DFT results

MgHg3Se4 (P-43m), on the lattice of MgHg3S4
functional: evGW0@r2SCAN
calculated band gap: 0.94 eV

In2GaAlAs4 (P3m1)
functional: PBEsol0
calculated direct band gap: 1.175 eV

CaPdRhGe2 (I-4m2)
functional: LDA (VWN)
density of states N(E) averaged over approximately EF ± 0.2 eV: 0.575 states/eV per atom

ZrCuAg (I4mm)
functional: mBEEF
average volume per atom: 17.0 Å³ per atom

Ta2Nb3W (Cm)
functional: WC
density of states N(E) averaged over approximately EF ± 0.4 eV: 1.188 states/eV per atom

Zn6Te5O (Pm)
functional: HSE06
electron effective mass m*: 0.12 m0

rock-salt HfC (Fm-3m), +3% equibiaxial strain in (111)
functional: SG4
average volume per atom: 12.7 Å³ per atom

Hf2AlO (P6_3/mmc)
functional: PBEsol
compression modulus: 160 GPa

alpha-PbO2-type TiO2, uniaxial [010] strain of +2.4%, laterally clamped
functional: HSE06
calculated band gap: 4.13 eV
experimental value: TiO2 (Pbcn): band gap 3.18 eV (powder, nanostructure, valence-loss EELS and UV-VIS diffuse reflectance)

MgLuCuP2 (P3m1)
functional: HSE06
calculated direct band gap: 2.050 eV
hole effective mass (harmonic mean over directions): 0.236 m0

LaMnSbO6 (P312)
functional: PBEsol+U
largest single-site spin moment (m_max): 3.132 μB

Ba2CuZn (R3m)
functional: rVV10
elastic modulus C13: 9.92 GPa
elastic modulus C33: 21.79 GPa
elastic modulus C44: 5.34 GPa
Poisson's ratio νH in the Hill approximation: 0.319
longitudinal acoustic velocity (polycrystalline average): 2.377 km/s
aggregate shear-wave velocity VS: 1.226 km/s